DFT results

compound; symmetry; theory; result; lab value
rhombohedral GaCrF6; R-3; r²SCAN+U shifted to the HSE06 gap; "n∞ 1.52; ion-clamped dielectric constant 2.32; index of refraction at 589 nm 1.53; long-wavelength Δn 0.004; optical birefringence at 589 nm 0.004; V-number 68"; -
hexagonal Na3Ca3AlAs4; P63mc; r²SCAN+rVV10; "ΔE_hull 0.0 meV per atom; cohesive energy per atom 3.41 eV per atom; density ρ 3.15 g cm⁻³"; -
ThSi2-type PuSi2; -; DFT (r2SCAN); N(EF) 0.47 per eV per atom; -
orthorhombic Rh2SnGe; Pmmn; DFT (r2SCAN); "Rh 4d partial density of states at the Fermi level per eV per Rh atom 0.28; Sn 5s partial density of states at the Fermi level per eV per Sn atom 0.039; Sn 5p partial density of states at the Fermi level per eV per Sn atom 0.23; Ge 4s partial density of states at the Fermi level per eV per Ge atom 0.054; Ge 4p partial density of states at the Fermi level per eV per Ge atom 0.19"; -
triclinic C23H16O; P-1; r²SCAN+rVV10; "hole effective mass at 8 degrees from the crystallographic c direction 5.8 mₑ; valence-band hole effective mass at an angle of 8° to the reciprocal axis a* 10 mₑ"; -
cubic Cs2CdVBr6; Fm-3m; hybrid DFT (HSE06); calculated band-gap energy 2.39 eV; -
monoclinic BaYAgSe3; P21/m; r²SCAN+rVV10; atomic volume 27.6 Å³ per atom; BaYAgSe3 (Cmcm): volume = 26.36 Å³/atom (diffraction)
monoclinic Na3CeNp2Se6; C2/m; r²SCAN+rVV10 shifted to the HSE06 gap; "n∞ 2.42; ion-clamped dielectric constant 5.86; index of refraction at 589 nm 2.85; long-wavelength Δn 0.325; optical birefringence at 589 nm 0.876; absorption threshold for vertical transitions at α = 1 μm⁻¹ 2.11 eV"; -
Cu5In; P4/mmm; DFT (r2SCAN); "width of the photon-energy range with hyperbolic dispersion 0.00 eV; avg. Im ε_inter for λ from 800 to 2500 nm 19"; -
tetragonal CaAuZn2Ge; I4mm; DFT (r2SCAN); atomic volume 19.3 Å³ per atom; -
monoclinic NaLaTe2O6; C2/c; DFT (r2SCAN); "nearest-neighbour Te–O distance 1.88 angstrom; nearest-neighbour Na–O distance 2.26 angstrom; nearest-neighbour La–O distance 2.46 angstrom"; -
orthorhombic ScRu2B3; Cmcm; DFT (r2SCAN); "reflectivity (450 nm) 53 %; reflectivity (550 nm) 53 %; reflectivity (633 nm) 50 %; reflectivity (650 nm) 49 %"; -